First-principles data

CSe2 (Cmce), at 1.5 GPa | r2SCAN+D3(BJ) | volume 25.2 Å³ per atom
ZnScAlSSe₃ (#1) | r2SCANh | computed smallest direct gap 3.400 eV
YLuPdZnO6 (R3) | MACE-MPA-0 (machine-learned potential) | transverse speed of sound in a polycrystal 2.477 km/s | elastic Debye temperature 358.0 K
L10 platinum manganese | PBEsol+DMFT | largest lasting moment of a d shell in the paramagnet 3.938 μB | largest instantaneous moment of a d shell 4.042 μB
TiNb₂Ru₂N₅ (titanium niobium ruthenium nitride) (#156) | DFT (LDA) | density of states within about 0.2 eV of the Fermi level 0.661 states/eV per atom
Nb₂SO₃ (#6) | r2SCAN+D3(BJ) | volume 14.9 Å³ per atom
RuCu3 (Pm-3m) | SevenNet-0 (machine-learned potential) | lowest optical phonon at the zone centre (negative if imaginary) 144.2 cm⁻¹
K₄CdAs₂ (potassium cadmium arsenide) (#166) | PET-OMat-S (machine-learned potential) | mean lattice thermal conductivity at 300 K 0.728 W/(m K) | lattice thermal conductivity across the c axis at 300 K 0.780 W/(m K) | lattice thermal conductivity along the c axis at 300 K 0.624 W/(m K) | mean lattice thermal conductivity at 300 K with a single isotope of each element 0.729 W/(m K)
ZnGeN2 (I-42d) | PET-MAD-S 1.6 (machine-learned potential) | volume 11.3 Å³ per atom [experiment: ZnGeN2 (Pna21): volume = 11.40 Å³/atom (diffraction)]
ordered Sc₀.₂₅Ga₀.₂₅Al₀.₅N (#8) | DFT (PBEsol) | volume 11.6 Å³ per atom
CaLuS2 (P4/mmm) | DFT (PBEsol) (remark: without LO-TO splitting) | top optical phonon 333 cm⁻¹
Al₂B₃N₅ (#160), at 5 GPa | DFT (r2SCAN) | lattice constant a 2.772 Å | lattice constant c 34.06 Å | density 3.438 g/cm³ | mean distance to the nearest neighbour 1.614 Å | shortest distance from N to its first shell of neighbours 1.515 Å | longest distance from N to its first shell of neighbours 1.865 Å
RbNa₂Sc₃Te₆ (rubidium sodium scandium telluride) (#8) | HSE12 | lowest optical phonon at the zone centre (negative if imaginary) 65.28 cm⁻¹
Mo6CoCu (Pm-3) | MACE-MPA-0 (machine-learned potential) | bulk modulus 263 GPa
Ni2Ru3 (R-3m) | DFT (LDA) (remark: doubtful: it includes the strain energy of another functional's geometry) | energy of formation 0.18 eV per atom
anti-CdI2-type dititanium oxide (#164), +4.5% shear strain between [11-20] and [1-100] | rVV10 | density of states within about 0.2 eV of the Fermi level 0.359 states/eV per atom | mean Fermi velocity 3.696 10⁵ m/s | energy relative to the unstrained cell 9.121 meV/atom | shear stress 5.187 GPa
rock-salt magnesium oxide | r2SCAN+D4 | volume 9.1 Å³ per atom [experiment: volume = 9.34 Å³/atom (diffraction)]
CGeSi₆ (#8) | DFT (PBEsol) | volume 17.4 Å³ per atom
indium oxide (#194), at 6 GPa | hybrid DFT (HSE06) (remark: without LO-TO splitting) | top optical phonon 650 cm⁻¹ [experiment: In2O3 (cubic bixbyite, Ia-3) at ambient pressure: highest zone-centre phonon = 628 cm⁻¹ (powder, 300 K, Raman scattering)]
Ba₂SrO₃ (barium strontium oxide) (#63), at 3 GPa | r2SCAN+D3(BJ)+SOC | volume 18.4 Å³ per atom
tetrapalladium sulfide (#114) | HSE12 | volume 14.8 Å³ per atom
Hg₂SnPbAs₄ (mercury tin lead arsenide) (#121) | DFT (PBEsol) | elastic constant C33 66.21 GPa | elastic constant C44 26.50 GPa | Poisson's ratio (Hill average) 0.344 | longitudinal speed of sound in a polycrystal 3.236 km/s | transverse speed of sound in a polycrystal 1.579 km/s | elastic Debye temperature 172.1 K
intermetallic Al₃W₂Mo (#10) | PET-OMat-S (machine-learned potential) | bulk modulus 163 GPa
Ca2Sc2O5 (P4/mmm) | hybrid DFT (HSE06) | computed band gap 3.83 eV